First-principles data

Cu3I2Cl (Cc) was studied in HSE06+D3, where its calculated least direct gap equals 2.56 eV and its density equals 5.56 g/cm³.
Within r2SCAN, Cu<sub>2</sub>FeRuS<sub>4</sub> (I-42m) is found to have a largest atomic moment of 3.15 μB, a magnetisation of 0.00 T, a size of the spin polarisation at Fermi level of 0.0 % and a lead of parallel spins over the best other order of -4 meV per magnetic atom.
Within r2SCAN, Ra<sub>2</sub>GaPaO<sub>6</sub> (Fm-3m) is found to have a density of 9.30 g/cm³ and a cohesive energy of 6.03 eV/atom.
Within r2SCAN+rVV10, SnSi<sub>3</sub>S<sub>8</sub> (P1) is found to have a density of 2.75 g/cm³ and a cohesive energy of 4.21 eV/atom.
Within a Pourbaix diagram (r2SCAN+rVV10, with tabulated energies of ions and oxides), stolzite (PbWO<sub>4</sub>) is found to have a largest share of its atoms other than O and H that dissolve or leave as gas from pH 5 to 9 and from 0.6 to 1 V of 0.0 %, a volume of the solids with oxygen that it turns into where it is least stable from pH 5 to 9 and from 0.6 to 1 V, over its own of 0.0, a largest driving force to decompose in water from pH 5 to 9 and from 0.6 to 1 V of 0.00 eV per atom and a log10 of its highest solubility in mol/kg from pH 5 to 9 and from 0.6 to 1 V of -7.1.
Cr<sub>2</sub>O<sub>5</sub> (C2/m) (transition: Néel) was studied in r2SCAN+U fit to orders, where its Curie-Weiss temperature by the fit to orders equals -307 K, its magnon bandwidth by the fit to orders equals 184 meV and its magnon speed by the fit to orders equals 41.9 km/s. In experiments on Cr2O5 (phase not stated), the Curie-Weiss temperature is -140 K.
SrTaO<sub>2</sub>N (P2<sub>1</sub>2<sub>1</sub>2<sub>1</sub>) was studied in r2SCANh, where its calculated band gap equals 2.05 eV. In experiments on SrTaO2N (I4/mcm), the band gap is 2.1 eV.
Within PBE, Mn<sub>4</sub>Co<sub>4</sub>NiSn (R3m) is found to have a net magnetic moment of 1.80 μB per atom.
Ba<sub>2</sub>FeCrO<sub>8</sub> (I-4) was studied in r2SCAN+U, where its calculated least direct gap equals 1.76 eV.
Within r2SCAN+rVV10, MgMnSe<sub>2</sub> (Pna2<sub>1</sub>) is found to have a largest atomic moment of 4.26 μB, a magnetisation of 0.00 T and a lead of parallel spins over the best other order of -71 meV per magnetic atom.
Within PBE, LiGdSn (F-43m) is found to have a density of 6.41 g/cm³, an energy above competing phases of 187 meV/atom, a cohesive energy of 3.30 eV/atom and a states at Fermi level of 0.18 per eV per atom.
ThTiO4 (P2/c) was studied in r2SCAN, where its density equals 7.49 g/cm³, its energy above competing phases equals 24 meV/atom and its cohesive energy equals 7.38 eV/atom.
Mn<sub>2</sub>CrGa (Fm-3m) was studied in PBEsol, where its net magnetic moment equals 0.26 μB per atom.
Within r2SCAN+rVV10, Co<sub>3</sub>Ti<sub>3</sub>SbTe<sub>3</sub> (R3m) (orbitals: Co Sb Te Ti) is found to have an exfoliation energy of 23.7 meV/Å², a share of Co s at the top of a free layer's filled states of 1 %, a share of Co d at the top of a free layer's filled states of 37 %, a share of Sb s at the top of a free layer's filled states of 0.0 %, a share of Sb p at the top of a free layer's filled states of 0.0 % and a share of Te s at the top of a free layer's filled states of 1 %.
LiLaS2 (Pna21) was studied in r2SCAN, where its density equals 3.56 g/cm³, its energy above competing phases equals 66 meV/atom and its cohesive energy equals 4.94 eV/atom.
Within PBE, B6O (R-3m) is found to have a volume of 7.4 Å³ per atom. When B6O (R-3m) is measured, the volume is 7.37 Å³/atom (diffraction).